First-principles data

We ran DFT-HSE06 on orthorhombic Cd3Zn2S4Te (Imm2) and found that its computed maximum gap around the Fermi energy is 1.265 eV and its computed E_LUMO − E_HOMO is 1.265 eV.
When monoclinic Mg3ZnO4 (C2/m) is calculated with HISS, the computed maximum gap around the Fermi energy is 5.123 eV and the computed E_LUMO − E_HOMO is 5.123 eV.
When Cd3HgZn2Se6 (Cm) is calculated with r2SCAN+rVV10, the computed maximum gap around the Fermi energy is 0.863 eV and the computed E_LUMO − E_HOMO is 0.863 eV.
When a Fe atom occupying a Ge lattice site in monoclinic Ba2GeSe4 (P21/m) (substitution level 1/4) is calculated with DFT-PBEsol (remark: doubtful), the computed maximum gap around the Fermi energy is 0.265 eV.
We ran DFT-HSE06 on a neutral Cd vacancy (site 1 of 3) in monoclinic Cd3Zn4S7 (Cm) (28-atom supercell) and found that its computed maximum gap around the Fermi energy is 2.614 eV and its computed E_LUMO − E_HOMO is 0.000 eV.
We ran TM on an Y atom occupying a Ba lattice site in monoclinic barium carbide (C2/c) (substitution level 1/8) and found that its computed maximum gap around the Fermi energy is 2.014 eV and its computed E_LUMO − E_HOMO is 0.000 eV.
We ran DFT-HSE06 on Cl substituting for S (site 2 of 6) in Cd2HgS3 (Cm) (1 in 18) and found that its computed maximum gap around the Fermi energy is 1.413 eV and its computed E_LUMO − E_HOMO is 0.000 eV.
When an Ag atom occupying a Hg lattice site in tetragonal Na2HgSnSe4 (I-4) (substitution level 1/4) is calculated with DFT-HSE06, the computed maximum gap around the Fermi energy is 1.076 eV, the computed E_LUMO − E_HOMO is 0.702 eV, the total spin moment m_s of the cell is 1 μ_B and the max. atomic spin moment m_s is 0.207 μ_B.
We ran DFT-HSE06 on a C atom occupying an O lattice site (5-fold site) in Sr2PbO4-type cadmium stannate (substitution level 1/16) and found that its computed maximum gap around the Fermi energy is 1.234 eV, its computed E_LUMO − E_HOMO is 1.234 eV, its total spin moment m_s of the cell is 2 μ_B and its max. atomic spin moment m_s is 1.036 μ_B.
We ran TASK on a Ge atom occupying an As lattice site in orthorhombic In4P3As (Pmm2) (substitution level 1/4) and found that its computed maximum gap around the Fermi energy is 1.199 eV and its computed E_LUMO − E_HOMO is 0.000 eV.
When orthorhombic LiCaSb (Pnma) is calculated with MVS, the computed maximum gap around the Fermi energy is 1.369 eV and the computed E_LUMO − E_HOMO is 1.369 eV.
We ran DFT-HSE06 on a Na atom occupying a Ca lattice site in orthorhombic CaSn2O4 (Imma) (Na doping level: 12.5%) (remark: doubtful: a missing or small moment may come from starting with too little spin, or none) and found that its computed maximum gap around the Fermi energy is 2.293 eV and its computed E_LUMO − E_HOMO is 0.000 eV.
When orthorhombic La3InO6 (Cmc21) is calculated with DD-PBE0, the computed maximum gap around the Fermi energy is 4.974 eV and the computed E_LUMO − E_HOMO is 4.974 eV.
We ran DFT-HSE06 on a Fe atom occupying a vanadium lattice site in zircon-type scandium vanadate (Fe doping level: 12.5%) and found that its computed maximum gap around the Fermi energy is 2.645 eV, its computed E_LUMO − E_HOMO is 2.645 eV, its total spin moment m_s of the cell is 3 μ_B and its max. atomic spin moment m_s is 2.309 μ_B. In experiments on undoped ScVO4 (I41/amd), the optical gap is 3.49 eV (77 K, lowest band of the luminescence excitation spectrum).
We ran DSH on monoclinic tritin tetroxide (P21/c) and found that its computed maximum gap around the Fermi energy is 2.795 eV and its computed E_LUMO − E_HOMO is 2.795 eV. Experimentally, Sn3O4 (P21/c) has a band gap of 2.46 eV (powder, nanostructure, UV-vis diffuse reflectance).
We ran DFT-HSE06 on a Co atom occupying a Ru lattice site in orthorhombic Y3RuO7 (C2221) (substitution level 1/4) (remark: not the ground state; doubtful) and found that its computed maximum gap around the Fermi energy is 1.687 eV.